Simulation summary

| compound | space group | functional | volume per atom [Å^3/atom] | experimental value |
|---|---|---|---|---|
| KLiO₂ | Pmmn | DFT-r2SCAN | 14 | - |
| potassium yttrium diphosphate | P2₁/c | r2SCAN+rVV10 | 15 | - |
| MnO₃Sc | Cc | DFT-r2SCAN | 11 | - |
| Cs₄In₄O₁₅Si₄ | P1 | r2SCANh | 17 | - |
| BaTe | Immm | r2SCAN+rVV10 | 39 | BaTe (Fm-3m): volume 42.62 Å³/atom (diffraction) |
| Be₄Si₁₉Sr₄ | I-43m | DFT-r2SCAN | 19 | - |
| NbVSe8 | P422 | DFT-r2SCAN | 22 | - |
| CeVO4 | C2/m | DFT-r2SCAN | 15 | CeVO4 (I41/amd): volume 14.73 Å³/atom (diffraction) |
| Ca₂O₇Os₂ | Imm2 | DFT-r2SCAN | 12 | Ca2O7Os2 (Imma): volume 12.22 Å³/atom (diffraction) |
| BMo₃ | P4₂/n | DFT-r2SCAN | 13 | - |
| GeSc₂Y | Pnma | DFT-r2SCAN | 24 | - |
| Mn₃Ti₂Zr₃ | P6/mmm | DFT-r2SCAN | 18 | - |